Calculated properties

Sn5CdS6 [C2/m] was studied in DFT-PBEsol, where its calculated band-gap energy equals 0.00 eV.
Within DFT-PBEsol, Sr2SnO2SeS [Cm] (-1% biaxial strain in the (100) plane) is found to have a volume per atom of 20.1 Å³/atom.
RhZnCu4 [F-43m] was studied in PET-MAD-S 1.6 (machine-learned potential), where its softest optical mode frequency at q = 0 (negative if unstable) equals -37.87 cm-1.
Within PET-MAD-S 1.6 (machine-learned potential), ScW2Si2 [P4/mbm] is found to have a stiffness matrix element C44 of 129.7 GPa, a ν_H of 0.270, a longitudinal sound speed in the polycrystalline material of 5.737 km s⁻¹, a polycrystalline shear wave velocity of 3.218 km s⁻¹ and a Θ_D (elastic) of 431.4 K.
RbKSe [F-43m] was studied in DFT-PBEsol (remark: without LO-TO splitting), where its maximum zone-center phonon frequency (no LO-TO splitting) equals 110 cm-1.
Within DFT (LDA), NaTl2TaO4 [Cm] (remark: doubtful: it includes the strain energy of another functional's geometry) is found to have a ΔH_f of -2.01 eV/atom.
MgZnGeSe4 [I-4] (on the lattice of ZnCdGeSe4) was studied in DFT-PBEsol, where its softest optical mode frequency at q = 0 (negative if unstable) equals 65.67 cm-1, its mean high-frequency relative permittivity equals 6.671, its isotropically averaged refractive index n(λ → ∞) equals 2.583 and its birefringence (n_e − n_o) equals 0.078.
Within hybrid DFT (HSE06), La2GaSi2 [Immm] (remark: doubtful: it includes the strain energy of another functional's geometry) is found to have a ΔH_f of -0.71 eV/atom.
B4N2PAs [Pmm2] was studied in DFT-PBEsol, where its Θ_D (elastic) equals 1084 K.
Within HSE03, VFeO3 [R3c] is found to have a volume per atom of 10.2 Å³/atom.
Within MS2, LiTaOsSn [F-43m] is found to have a volume per atom of 15.5 Å³/atom.
Within MACE-MPA-0 (machine-learned potential), BaSr2H3O3Br3 [R3] is found to have a polycrystalline shear wave velocity of 1.576 km s⁻¹ and a Θ_D (elastic) of 190.3 K.
Within DFT-PBEsol, Hf2B3C [Imm2] is found to have a ΔH_f of -0.71 eV/atom.
TaTiW2 [Fm-3m] was studied in SevenNet-0 (machine-learned potential), where its volume per atom equals 16.5 Å³/atom.
Rh2PdZn3 [P4/mmm] (+1% biaxial strain in the (100) plane, other dimensions held) was studied in DFT-PBEsol (remark: without LO-TO splitting), where its maximum zone-center phonon frequency (no LO-TO splitting) equals 222 cm-1.
Co6Zn3SiGe2 [Cmmm] was studied in MACE-MPA-0 (machine-learned potential), where its polycrystalline shear wave velocity equals 2.883 km s⁻¹ and its Θ_D (elastic) equals 424.5 K.
GaBr2 [C2/m] was studied in HSE06+D3, where its calculated minimum direct band gap equals 3.687 eV.
Within DFT-PBEsol, Ti2Ge3C5 [R3m] (remark: doubtful) is found to have a CBM effective mass of 0.94 m0.
Within hybrid DFT (HSE06), RuPtAl2 [P4/mmm] is found to have a density of states within about 0.2 eV of the Fermi energy of 0.115 states/eV per atom, a modulus of rigidity (Hill average) of 129.8 GPa, a Hill-averaged Young's modulus of 326.6 GPa, a ν_H of 0.258, a longitudinal sound speed in the polycrystalline material of 6.076 km s⁻¹ and a polycrystalline shear wave velocity of 3.471 km s⁻¹.
Within DFT (r2SCAN), VRuP [F-43m] (on the lattice of VRuAs) (remark: without LO-TO splitting) is found to have a maximum zone-center phonon frequency (no LO-TO splitting) of 274 cm-1.
alpha-quartz silica (+4.5% shear strain between [1-100] and [0001]) was studied in hybrid DFT (HSE06) (remark: without LO-TO splitting), where its maximum zone-center phonon frequency (no LO-TO splitting) equals 1201 cm-1. Measurements on unstrained SiO2 (P3221) find a highest zone-centre phonon of 1157 cm⁻¹ (1.5 K, infrared reflectivity fit).
Within vdW-DF2, BaCuP [P-6m2] is found to have a volume per atom of 25.6 Å³/atom.
Within HISS, MnGaGe [P4/nmm] (-2.4% biaxial strain in the (100) plane) (remark: doubtful) is found to have a strain-induced change in total energy of 10.77 meV atom⁻¹ and a mean in-plane stress (negative in compression) of -3.488 GPa.
half-Heusler LuNiSb [F-43m] (at 8 GPa) was studied in DFT-PBEsol, where its a equals 6.053 Å, its density equals 10.65 g/cm³, its mean distance to the closest neighbouring atom equals 2.621 Å, its shortest bond length from Lu to its first coordination sphere equals 2.621 Å, its longest center-to-vertex distance in the Lu coordination polyhedron equals 2.621 Å and its volume strain ε_V equals -6.240 %. Experiment gives LuNiSb (F-43m) at ambient pressure a = 6.226 Å (295 K, powder X-ray diffraction).